Computed values

| Formula | Space group | Functional | Remark | Result | experiment |
|---|---|---|---|---|---|
| AsO2 | Pnma | HSE06 | - | high-frequency dielectric constant 3.38; refractive index 1.84; optical birefringence 0.104; normal-incidence reflectance below the band gap 0.087; high-frequency polarizability α∞ 4.24 Å³ per formula unit | - |
| TaGaO4 | C2/m | HSE06 | - | high-frequency dielectric constant 3.73; refractive index 1.93; optical birefringence 0.054; normal-incidence reflectance below the band gap 0.101; high-frequency polarizability α∞ 8.52 Å³ per formula unit | - |
| BaZn3V2O8(OH)2 | R-3m | r2SCAN | has imaginary modes | high-frequency dielectric constant 3.79; refractive index 1.95; optical birefringence 0.015; normal-incidence reflectance below the band gap 0.103; high-frequency polarizability α∞ 24.6 Å³ per formula unit; highest polar longitudinal optical phonon frequency 3123 cm⁻¹ | - |
| CuC2NH2Br | P-1 | HSE06 | - | high-frequency dielectric constant 3.61; refractive index 1.90; optical birefringence 0.212; normal-incidence reflectance below the band gap 0.096; high-frequency polarizability α∞ 10.3 Å³ per formula unit | - |
| Ba4TeSeS2 | P2/m | r2SCAN and r2SCAN+rVV10 | - | high-frequency dielectric constant 4.82; ε_ionic 7.89; refractive index 2.19; optical birefringence 0.010; normal-incidence reflectance below the band gap 0.140; high-frequency polarizability α∞ 38.5 Å³ per formula unit | - |
| AuAgBaS2 | Cmme | r2SCAN | - | high-frequency dielectric constant 7.24; ε_ionic 14.9; refractive index 2.69; optical birefringence 0.169; normal-incidence reflectance below the band gap 0.210; high-frequency polarizability α∞ 18.8 Å³ per formula unit | - |
| Ge(SeO3)2 | P21/c | r2SCAN | - | high-frequency dielectric constant 3.33; ε_ionic 4.07; refractive index 1.82; optical birefringence 0.124; normal-incidence reflectance below the band gap 0.085; high-frequency polarizability α∞ 13.3 Å³ per formula unit | - |
| CrCuSe2 | R3m | HSE06 | - | high-frequency dielectric constant 10.7; refractive index 3.27; optical birefringence 0.166; normal-incidence reflectance below the band gap 0.283; high-frequency polarizability α∞ 13.9 Å³ per formula unit | - |
| Ba3CaSn2O6 | P-3m1 | r2SCAN | has imaginary modes | high-frequency dielectric constant 4.52; refractive index 2.13; optical birefringence 0.052; normal-incidence reflectance below the band gap 0.130; high-frequency polarizability α∞ 29.5 Å³ per formula unit; highest polar longitudinal optical phonon frequency 670 cm⁻¹ | - |
| alpha-AgK2F4 | - | PBEsol+U | - | high-frequency dielectric constant 2.54; ε_ionic 3.36; refractive index 1.59; optical birefringence 0.072; normal-incidence reflectance below the band gap 0.052; high-frequency polarizability α∞ 10.3 Å³ per formula unit | - |
| Mg3BN3 | P4/mmm | r2SCAN | - | high-frequency dielectric constant 4.65; ε_ionic 8.57; refractive index 2.16; optical birefringence 0.196; normal-incidence reflectance below the band gap 0.134; high-frequency polarizability α∞ 9.77 Å³ per formula unit | - |
| AlZn2AgS4 | I-42m | HSE06 | - | high-frequency dielectric constant 5.12; refractive index 2.26; optical birefringence 0.029; normal-incidence reflectance below the band gap 0.150; high-frequency polarizability α∞ 22.5 Å³ per formula unit | - |
| W2SnO8 | P2/c | HSE06 | - | high-frequency dielectric constant 4.14; refractive index 2.03; optical birefringence 0.112; normal-incidence reflectance below the band gap 0.116; high-frequency polarizability α∞ 16.5 Å³ per formula unit | - |
| CoSF | P2/m | HSE06 | - | high-frequency dielectric constant 5.64; refractive index 2.37; optical birefringence 0.567; normal-incidence reflectance below the band gap 0.166; high-frequency polarizability α∞ 5.84 Å³ per formula unit | - |
| Ag2SiTe3 | Cc | r2SCAN and r2SCAN+rVV10 | - | high-frequency dielectric constant 10.8; ε_ionic 1.97; refractive index 3.28; optical birefringence 0.252; normal-incidence reflectance below the band gap 0.284; high-frequency polarizability α∞ 32.6 Å³ per formula unit | - |
| MoSc2Ba3O9 | P-3m1 | HSE06 | - | high-frequency dielectric constant 4.49; refractive index 2.12; optical birefringence 0.015; normal-incidence reflectance below the band gap 0.129; high-frequency polarizability α∞ 26.9 Å³ per formula unit | - |
| AgPd(SO4)2 | C2/m | HSE06 | - | high-frequency dielectric constant 4.64; refractive index 2.15; optical birefringence 0.485; normal-incidence reflectance below the band gap 0.134; high-frequency polarizability α∞ 20.2 Å³ per formula unit | - |
| RbCaH3 | Pm-3m | HSE06 | - | high-frequency dielectric constant 2.95; refractive index 1.72; optical birefringence 0.000; normal-incidence reflectance below the band gap 0.070; high-frequency polarizability α∞ 8.64 Å³ per formula unit | - |
| NbLuO4 | P2/c | r2SCAN | - | high-frequency dielectric constant 4.69; ε_ionic 13.0; refractive index 2.17; optical birefringence 0.076; normal-incidence reflectance below the band gap 0.136; high-frequency polarizability α∞ 9.31 Å³ per formula unit | - |
| BiAlPt2Zr2 | I-42d | HSE06 | - | high-frequency dielectric constant 16.4; refractive index 4.04; optical birefringence 0.019; normal-incidence reflectance below the band gap 0.364; high-frequency polarizability α∞ 25.7 Å³ per formula unit | - |
| Mn2SiSe4 olivine | - | r2SCAN and PBEsol+U | - | high-frequency dielectric constant 7.69; ε_ionic 6.10; refractive index 2.77; optical birefringence 0.156; normal-incidence reflectance below the band gap 0.221; high-frequency polarizability α∞ 26.5 Å³ per formula unit | - |
| Mg2CaAsP | P3m1 | HSE06 | - | high-frequency dielectric constant 7.28; refractive index 2.70; optical birefringence 0.053; normal-incidence reflectance below the band gap 0.211; high-frequency polarizability α∞ 18.1 Å³ per formula unit | - |
| FeGaTeO6 | P-31c | r2SCAN+U and HSE06 | - | high-frequency dielectric constant 4.52; ε_ionic 12.3; refractive index 2.12; optical birefringence 0.041; normal-incidence reflectance below the band gap 0.130; high-frequency polarizability α∞ 12.3 Å³ per formula unit | - |
| BaNiP2O7 | P-1 | r2SCAN+U and HSE06 | - | high-frequency dielectric constant 2.83; ε_ionic 4.97; refractive index 1.68; optical birefringence 0.056; normal-incidence reflectance below the band gap 0.065; high-frequency polarizability α∞ 12.9 Å³ per formula unit | - |
| MoSBr | F-43m | HSE06 | - | high-frequency dielectric constant 6.99; refractive index 2.64; optical birefringence 0.000; normal-incidence reflectance below the band gap 0.203; high-frequency polarizability α∞ 10.0 Å³ per formula unit | - |
| Na2PtH4 | I4/mmm | HSE06 | - | high-frequency dielectric constant 3.20; refractive index 1.79; optical birefringence 0.048; normal-incidence reflectance below the band gap 0.080; high-frequency polarizability α∞ 9.09 Å³ per formula unit | - |
| ScLuO3 | P63/mmc | r2SCAN | - | high-frequency dielectric constant 4.01; ε_ionic 17.8; refractive index 2.00; optical birefringence 0.001; normal-incidence reflectance below the band gap 0.111; high-frequency polarizability α∞ 7.82 Å³ per formula unit | - |
| Mo2O3 | R-3c | r2SCAN+U and HSE06 | - | high-frequency dielectric constant 6.89; ε_ionic 4.59; refractive index 2.62; optical birefringence 0.014; normal-incidence reflectance below the band gap 0.201; high-frequency polarizability α∞ 9.52 Å³ per formula unit | - |
| NiAs-type MnSe | - | r2SCAN and HSE06 | - | high-frequency dielectric constant 8.47; ε_ionic 13.2; refractive index 2.91; optical birefringence 0.028; normal-incidence reflectance below the band gap 0.239; high-frequency polarizability α∞ 6.72 Å³ per formula unit | MnSe (Fm-3m): refractive index 3.12 (at 589 nm); MnSe (α, Fm-3m): electronic permittivity 8 (between 0.1 and 1.0 eV, infrared reflectivity dispersion analysis) |
| Ba2SiO4 | Pnma | HSE06 | - | high-frequency dielectric constant 2.82; refractive index 1.68; optical birefringence 0.007; normal-incidence reflectance below the band gap 0.064; high-frequency polarizability α∞ 11.8 Å³ per formula unit | refractive index 1.83 (at 589 nm, greatest principal value, immersion) |
| Ag2CuF4 | Cmmm | HSE06 | - | high-frequency dielectric constant 2.49; refractive index 1.58; optical birefringence 0.057; normal-incidence reflectance below the band gap 0.050; high-frequency polarizability α∞ 8.90 Å³ per formula unit | - |
| InCa3Na3P4 | P63mc | HSE06 | - | high-frequency dielectric constant 6.41; refractive index 2.53; optical birefringence 0.117; normal-incidence reflectance below the band gap 0.188; high-frequency polarizability α∞ 41.3 Å³ per formula unit | - |